Computed values

Hg3O in C2/m (spin-unpolarized) was studied in r2SCAN+rVV10, where its mean atomic volume equals 20.5 Å^3/atom.
Hf4ZnP in I422 was studied in r²SCAN, where its mean atomic volume equals 18.5 Å^3/atom.
Bi2O7Si2 in C2/m was studied in HSE06, where its mean atomic volume equals 13.9 Å^3/atom.
AsGeH3O6 in P63 was studied in r2SCAN+rVV10, where its mean atomic volume equals 8.7 Å^3/atom.
Ca4NaS12Ta3 in P21/c was studied in r²SCAN, where its mean atomic volume equals 27.6 Å^3/atom.
Within LDA, PdSb3As3P in Pm-3m is found to have a mean atomic volume of 20.8 Å^3/atom.
BaBrH in P4/nmm was studied in r²SCAN, where its mean atomic volume equals 25.5 Å^3/atom. Measurements on it find a volume of 25.79 Å³/atom (diffraction).
CsO6TeV in Ima2 was studied in r²SCAN, where its mean atomic volume equals 14.3 Å^3/atom.